Calculated properties

Calculations on a (10-10)-oriented Tl2ZrF6 surface (P-3m1) (slab thickness = 5.3 Å) with AM05 yield a surface energy γ of 0.1 J m⁻².

Experiment gives Ba2BiTaO6 (R-3) a band gap of 3.2 eV (film, 40 nm, optical absorption). With r2SCAN+rVV10, we obtain for a carbon-for-oxygen substitution in rhombohedral Ba2BiTaO6 (1 out of 18) (remark: doubtful) a calculated maximum bandgap in the neighbourhood of the Fermi energy of 0.825 eV.

Calculations on a (001)-oriented Mg3PtPd surface (Cmcm) (slab thickness = 9.1 Å) with rev-vdW-DF2 yield a D(E) averaged from about 0.2 eV below to about 0.2 eV above EF of 0.379 states/eV per atom.

Calculations on BaSrTaNbO6 (F-43m) with DFT (PBEsol) yield an aggregate shear-wave velocity VS of 3.575 km s⁻¹ and a Debye temperature (elastic) of 499.9 K.

Calculations on an indium-for-copper substitution in CuBC4N4 (P-43m) (1 out of 4) with TASK (remark: doubtful: the result may have an error that comes from the set-up or the analysis) yield a largest local spin magnetic moment μ_spin of 0.147 μB.

Calculations on a (100)-oriented Cs2ReFBr5 surface (I4mm) (slab thickness = 7.5 Å) with r2SCAN+D3(BJ) (remark: not the ground state) yield an electron affinity (EA) of 4.1 eV.

With r2SCAN+D3(BJ)-ATM, we obtain for a neutral oxygen interstitial in Ca2Pt7GaP3 (I-4m2) (26-atom supercell, referenced to the pure elements) a defect formation enthalpy ΔHf of -1.9 eV.

Calculations on a neutral Hf interstitial in Ba3Hf2VO9 (P-3m1) (30-atom cell) with SOGGA yield a spin polarisation near the Fermi level of 63.69 %, a total magnetization of the cell of 3.978 μB and a largest local spin magnetic moment μ_spin of 1.809 μB.

Calculations on HfBi2Sb (Cmc2_1) with PET-OMat-S (machine-learned potential) yield a B0 of 69 GPa.

Calculations on AgAuO2 (P2_1/m) with r2SCAN+D3(BJ) yield a V/N of 14 Å3/atom.

With mBEEF, we obtain for Cd6SSe2Te3 (Pmm2) a calculated maximum bandgap in the neighbourhood of the Fermi energy of 1.037 eV and a calculated HOMO-LUMO gap of 1.037 eV.

Calculations on a neutral rhodium-on-tantalum antisite in TaRu2Rh (P4/mmm) (32-atom supercell, referenced to the pure elements) with PET-OMat-S (machine-learned potential) yield a defect formation enthalpy ΔHf of 1.9 eV.